TaRe (space group Cmmm, no. 65), uniaxial strain ε = +1% along [010]; r2SCAN meta-GGA; density of states N(E) averaged over approximately EF ± 0.2 eV: 0.460 states/eV per atom; Fermi-surface average of vF: 7.347 10⁵ m/s
Ag5CuSn2 (space group Pm), +1% biaxial strain in the (001) plane; DFT (PBE) (remark: doubtful: the k-mesh, or the interpolation on it, may be too coarse); density of states N(E) averaged over approximately EF ± 0.2 eV: 0.281 states/eV per atom
B2 PtAl; r2SCAN meta-GGA; density of states N(E) averaged over approximately EF ± 0.2 eV: 0.309 states/eV per atom; Fermi-surface average of vF: 10.71 10⁵ m/s
CoPd (space group R-3m, no. 166), same cell size and shape as CoCu; rSCAN; density of states N(E) averaged over approximately EF ± 0.2 eV: 0.838 states/eV per atom; Fermi-surface average of vF: 4.632 10⁵ m/s; degree of spin polarisation around EF: -66.56 %; max. atomic spin moment ms: 1.937 μ_B; vs experimental value: unstrained CoPd (alloy, Fm-3m): ordered moment = 2 μB (for Co, neutron diffuse scattering)
CsBi2 (space group Fd-3m, no. 227); revPBE (remark: doubtful); density of states N(E) averaged over approximately EF ± 0.2 eV: 0.709 states/eV per atom
ordered Hf0.5Zr0.5SnSe4, two-dimensional structure, both in-plane lattice constants changed by +3%; revPBE (remark: doubtful); density of states N(E) averaged over approximately EF ± 0.2 eV: 0.187 states/eV per atom
SeMoO6 (space group P4/mmm), at 7.5 GPa; r2SCAN meta-GGA; density of states N(E) averaged over approximately EF ± 0.2 eV: 0.255 states/eV per atom
NbZrO4 (space group P-4m2, no. 115); r2SCAN meta-GGA; density of states N(E) averaged over approximately EF ± 0.2 eV: 0.642 states/eV per atom
bcc Fe (space group Im-3m, no. 229); DFT (PBEsol); density of states N(E) averaged over approximately EF ± 0.2 eV: 0.946 states/eV per atom; Fermi-surface average of vF: 4.138 10⁵ m/s; degree of spin polarisation around EF: 45.15 %; Voigt–Reuss–Hill shear modulus: 101.8 GPa; E_Hill: 264.8 GPa; second-order elastic constant C11: 322.6 GPa; vs experimental value: shear modulus = 80 GPa (99.9+% purity), Young's modulus = 211 GPa (electrolytic iron), C11 = 243.1 GPa (bcc)
InAlNSb (space group R3m, no. 160); DFT (PBEsol); density of states N(E) averaged over approximately EF ± 0.2 eV: 0.247 states/eV per atom
PbSiGe6 (space group Amm2), +1.6% uniaxial strain along [010], other dimensions held; GFN1-xTB (tight binding) (remark: doubtful: the k-mesh, or the interpolation on it, may be too coarse); density of states N(E) averaged over approximately EF ± 0.2 eV: 0.061 states/eV per atom
Pb2TeS (space group Fmmm), at 4 GPa; DFT (PBE); density of states N(E) averaged over approximately EF ± 0.2 eV: 0.311 states/eV per atom
W5Ni (space group Cmmm, no. 65), under an applied pressure of 7.5 GPa; PW91; density of states N(E) averaged over approximately EF ± 0.2 eV: 0.783 states/eV per atom
CdBi2O6 (space group C2/m, no. 12); DFT (PBE) (remark: doubtful); density of states N(E) averaged over approximately EF ± 0.2 eV: 0.056 states/eV per atom
ordered Ni2Ge0.5Si0.5 (space group C2/m, no. 12); r2SCAN meta-GGA; density of states N(E) averaged over approximately EF ± 0.2 eV: 0.363 states/eV per atom
SnGe2TeS2Se3, two-dimensional structure, same cell size and shape as SnPt2TeS2Se3; DFT (PBEsol); density of states N(E) averaged over approximately EF ± 0.2 eV: 0.209 states/eV per atom
GeInSbSe4 (space group R3m, no. 160), same cell size and shape as GeBiSbSe4; vdW-DF-C09; density of states N(E) averaged over approximately EF ± 0.2 eV: 0.429 states/eV per atom
HfCoGa (space group P-62m, no. 189), -4.5% (10-10) biaxial strain; optB88-vdW; density of states N(E) averaged over approximately EF ± 0.2 eV: 0.701 states/eV per atom; E_strain: 57.38 meV/atom; mean in-plane stress σ∥ (positive = tensile): -14.48 GPa
B2 AuCd (space group Pm-3m), +1.6% biaxial strain in the (001) plane; DFT (PBE); density of states N(E) averaged over approximately EF ± 0.2 eV: 0.253 states/eV per atom; Fermi-surface average of vF: 14.81 10⁵ m/s; E_strain: 1.491 meV/atom; mean in-plane stress σ∥ (positive = tensile): 0.362 GPa
LaIrGe3 (space group I4mm, no. 107); r2SCAN meta-GGA; density of states N(E) averaged over approximately EF ± 0.2 eV: 0.276 states/eV per atom
TaW (space group Cmmm, no. 65), uniaxial strain ε = +3% along [100]; RPBE; density of states N(E) averaged over approximately EF ± 0.2 eV: 0.761 states/eV per atom; Fermi-surface average of vF: 6.140 10⁵ m/s; E_strain: 9.971 meV/atom; uniaxial stress σ (positive in tension): 6.304 GPa
W2Ta3 (space group Fmmm, no. 69); rev-vdW-DF2; density of states N(E) averaged over approximately EF ± 0.2 eV: 0.852 states/eV per atom
PtPdSn8 (space group C222, no. 21), uniaxial strain ε = +2% along [100]; SCAN; density of states N(E) averaged over approximately EF ± 0.2 eV: 0.309 states/eV per atom
IrGe (space group Pnma, no. 62), -0.5% (001) biaxial strain; r2SCAN meta-GGA; density of states N(E) averaged over approximately EF ± 0.2 eV: 0.507 states/eV per atom; E_strain: 0.876 meV/atom; mean in-plane stress σ∥ (positive = tensile): -1.471 GPa
TaNbCN (space group P4/mmm), -2.4% biaxial strain in the (100) plane; revPBE; density of states N(E) averaged over approximately EF ± 0.2 eV: 0.392 states/eV per atom; Fermi-surface average of vF: 8.749 10⁵ m/s
MgCuO2 (space group P-6m2, no. 187); DFT-LDA; density of states N(E) averaged over approximately EF ± 0.2 eV: 0.451 states/eV per atom; Fermi-surface average of vF: 2.944 10⁵ m/s
LuCoGa5 (space group P4/mmm, no. 123); DFT (PBE); density of states N(E) averaged over approximately EF ± 0.2 eV: 0.302 states/eV per atom
RuNiAl2 (space group P4/mmm, no. 123), -1% (110) biaxial strain; RPBE; density of states N(E) averaged over approximately EF ± 0.2 eV: 0.358 states/eV per atom; Fermi-surface average of vF: 5.191 10⁵ m/s; E_strain: 2.959 meV/atom; mean in-plane stress σ∥ (positive = tensile): -3.789 GPa
Li2AuIn (space group F-43m, no. 216), under an applied pressure of 5 GPa; r²SCAN+SOC; density of states N(E) averaged over approximately EF ± 0.2 eV: 0.276 states/eV per atom; Fermi-surface average of vF: 11.10 10⁵ m/s
NbTe2, two-dimensional structure; r2SCAN meta-GGA; density of states N(E) averaged over approximately EF ± 0.2 eV: 0.961 states/eV per atom
NbMoS4 (space group P-6m2, no. 187); r²SCAN+rVV10; density of states N(E) averaged over approximately EF ± 0.2 eV: 0.410 states/eV per atom
NbTiSi4 (space group F222, no. 22), same cell size and shape as HfTiSi4; optB88-vdW; density of states N(E) averaged over approximately EF ± 0.2 eV: 0.274 states/eV per atom